SevenNet-0 (machine-learned potential) predicts that BeAg2TiSe4 (space group No. 82) (at 2 GPa) has a cell volume per atom of 23 Å³/atom.
MS1 predicts that W2NbB2 (space group No. 127) has a cell volume per atom of 12 Å³/atom.
DFT-HSE06 gives ordered Mg0.2Hg0.8Se0.4Te0.6 (space group No. 119) a cell volume per atom of 33 Å³/atom.
r2SCAN+D3(BJ)-ATM gives NaGeCl3 (space group No. 161) (+2.25% biaxial strain in the (0001) plane) a cell volume per atom of 29 Å³/atom.
DFT-PBEsol predicts that Mg5S3SeTe (space group Imm2) (at 1 GPa) has a cell volume per atom of 25 Å³/atom.
HISS gives Ag2In (space group Cmcm) (+1.5% biaxial strain in the (001) plane) a cell volume per atom of 19 Å³/atom.
MS-PBEl gives Cd2HfO4 (space group No. 12) (+0.75% biaxial strain in the (001) plane) a cell volume per atom of 14 Å³/atom.
DFT-r2SCAN gives CsMgAuS2 (space group No. 67) a cell volume per atom of 27 Å³/atom.
DFT (LDA) predicts that LiBeAs (space group No. 129) (+3% biaxial strain in the (100) plane) has a cell volume per atom of 14 Å³/atom. Experiment gives unstrained LiBeAs (P4/nmm) a volume of 14.57 Å³/atom (diffraction).
SCAN+rVV10 gives Sc2ZrGaN (space group No. 123) a cell volume per atom of 17 Å³/atom.
AM05 gives strontium stannate (space group No. 63) a cell volume per atom of 13 Å³/atom. In the lab, SrSnO3 (Pnma) shows a volume of 13.07 Å³/atom (diffraction).
DFT-r2SCAN gives RbLi2Bi (space group No. 160) a cell volume per atom of 34 Å³/atom.